{"formula": "InTl2", "sg": "I4/mmm", "xc": "SevenNet-l3i5 (machine-learned potential)", "remark": "without LO-TO splitting", "highest optical phonon frequency at Γ [cm^-1]": 68}
{"formula": "Pt3Se4Te2", "sg": "P3m1", "xc": "rVV10", "remark": "without LO-TO splitting", "highest optical phonon frequency at Γ [cm^-1]": 196}
{"formula": "Pb2SSeTe2Zn2", "sg": "Pm", "xc": "BEEF-vdW", "remark": "without LO-TO splitting", "highest optical phonon frequency at Γ [cm^-1]": 248}
{"formula": "D03 Fe3Ga", "sg": "Fm-3m", "xc": "PBEsol", "remark": "without LO-TO splitting", "highest optical phonon frequency at Γ [cm^-1]": 286}
{"formula": "MoN2V", "sg": "Amm2", "xc": "PET-OMat-S (machine-learned potential)", "remark": "without LO-TO splitting", "highest optical phonon frequency at Γ [cm^-1]": 653}
{"formula": "TiNi2Si2", "sg": "I4/mmm", "case": "at 10 GPa", "xc": "HSE06", "remark": "without LO-TO splitting", "highest optical phonon frequency at Γ [cm^-1]": 605}
{"formula": "ZrSe3", "sg": "P21/m", "case": "+3% biaxial strain in the (001) plane", "xc": "rVV10", "remark": "without LO-TO splitting", "highest optical phonon frequency at Γ [cm^-1]": 276, "lab value": "unstrained ZrSe3 (P21/m): highest zone-centre phonon = 302 cm⁻¹ (298 K, Ag mode, Raman)"}
{"formula": "F2O6P2Zr", "sg": "P-3m1", "xc": "SevenNet-0+D3(BJ) (machine-learned potential)", "remark": "without LO-TO splitting", "highest optical phonon frequency at Γ [cm^-1]": 1086}
{"formula": "GePd4Si", "sg": "P4/mmm", "xc": "HISS", "remark": "without LO-TO splitting", "highest optical phonon frequency at Γ [cm^-1]": 362}
{"formula": "CsMgAs", "sg": "P4/nmm", "xc": "PBEsol", "remark": "without LO-TO splitting", "highest optical phonon frequency at Γ [cm^-1]": 283}
{"formula": "TiIr2Al", "sg": "I4/mmm", "xc": "LDA", "remark": "without LO-TO splitting", "highest optical phonon frequency at Γ [cm^-1]": 357}
{"formula": "AlIn3NP3", "sg": "Cm", "case": "+3.6% shear strain between [001] and [010]", "xc": "PBEsol", "remark": "without LO-TO splitting", "highest optical phonon frequency at Γ [cm^-1]": 479}
{"formula": "Sn2Ge2S3Se", "sg": "Cm", "case": "+2% biaxial strain in the (001) plane, other dimensions held", "xc": "PET-OMat-S (machine-learned potential)", "remark": "without LO-TO splitting", "highest optical phonon frequency at Γ [cm^-1]": 237}
{"formula": "B2BaRh3", "sg": "P6/mmm", "case": "-2% biaxial strain in the (0001) plane", "xc": "HSE06", "remark": "without LO-TO splitting", "highest optical phonon frequency at Γ [cm^-1]": 581}
{"formula": "In3AsSb2", "sg": "I-4m2", "xc": "r2SCAN", "remark": "without LO-TO splitting", "highest optical phonon frequency at Γ [cm^-1]": 197}
{"formula": "Cu4MgY", "sg": "F-43m", "case": "on the lattice of MgYCo4", "xc": "HSE06", "remark": "without LO-TO splitting", "highest optical phonon frequency at Γ [cm^-1]": 259}
{"formula": "Au3In2Ni", "sg": "P-3m1", "xc": "LDA", "remark": "without LO-TO splitting", "highest optical phonon frequency at Γ [cm^-1]": 180}
{"formula": "MoP2", "sg": "C2/m", "case": "+3% biaxial strain in the (001) plane", "xc": "PBEsol", "remark": "without LO-TO splitting", "highest optical phonon frequency at Γ [cm^-1]": 435}
{"formula": "Cd4Mg3Se2Te5", "sg": "R3m", "xc": "PET-MAD-S 1.6+D3(BJ) (machine-learned potential)", "remark": "without LO-TO splitting", "highest optical phonon frequency at Γ [cm^-1]": 309}
{"formula": "Al5As3Sb2", "sg": "Imm2", "case": "+3% biaxial strain in the (001) plane", "xc": "PBEsol", "remark": "without LO-TO splitting", "highest optical phonon frequency at Γ [cm^-1]": 337}
{"formula": "GeTi", "sg": "Immm", "xc": "r2SCAN", "remark": "without LO-TO splitting", "highest optical phonon frequency at Γ [cm^-1]": 320}
{"formula": "CdS3SeZn3", "sg": "P3m1", "xc": "PET-OMAD-S (machine-learned potential)", "remark": "without LO-TO splitting", "highest optical phonon frequency at Γ [cm^-1]": 334}
{"formula": "CMoNTi", "sg": "I-4m2", "xc": "PBEsol", "remark": "without LO-TO splitting", "highest optical phonon frequency at Γ [cm^-1]": 597}
{"formula": "GeSbScSe4", "sg": "R3m", "xc": "LDA", "remark": "without LO-TO splitting", "highest optical phonon frequency at Γ [cm^-1]": 277}
{"formula": "2H-Si", "case": "+1.5% biaxial strain in the (10-10) plane", "xc": "r2SCAN", "remark": "without LO-TO splitting", "highest optical phonon frequency at Γ [cm^-1]": 506, "lab value": "unstrained Si (4-layer polytype, P63/mmc): highest zone-centre phonon = 516 cm⁻¹ (powder, Raman at room temperature)"}
{"formula": "ZrNiCuIn", "sg": "F-43m", "xc": "PBEsol", "remark": "without LO-TO splitting", "highest optical phonon frequency at Γ [cm^-1]": 200}
{"formula": "BaPt2Zn2", "sg": "I4/mmm", "case": "+2.25% shear strain between [100] and [001]", "xc": "PET-OMAD-S (machine-learned potential)", "remark": "without LO-TO splitting", "highest optical phonon frequency at Γ [cm^-1]": 178}
{"formula": "wolframite-type MgO4W", "case": "-2% biaxial strain in the (001) plane", "xc": "PET-OMAD-S (machine-learned potential)", "remark": "without LO-TO splitting", "highest optical phonon frequency at Γ [cm^-1]": 916, "lab value": "unstrained MgO4W (P2/c): highest zone-centre phonon = 917 cm⁻¹ (Raman spectroscopy)"}
{"formula": "CdSnSrZn2", "sg": "Imm2", "xc": "PBEsol", "remark": "without LO-TO splitting", "highest optical phonon frequency at Γ [cm^-1]": 189}
{"formula": "B2CaO6Si", "sg": "R-3", "xc": "HSE06", "remark": "without LO-TO splitting", "highest optical phonon frequency at Γ [cm^-1]": 1285}
{"formula": "Cs2RbMg3H9", "sg": "R-3m", "case": "-2% uniaxial strain along [11-20]", "xc": "HSE06", "remark": "without LO-TO splitting", "highest optical phonon frequency at Γ [cm^-1]": 1274}
{"formula": "CrMn2Ta2V", "sg": "C2/m", "xc": "r2SCAN", "remark": "doubtful; without LO-TO splitting", "highest optical phonon frequency at Γ [cm^-1]": 391}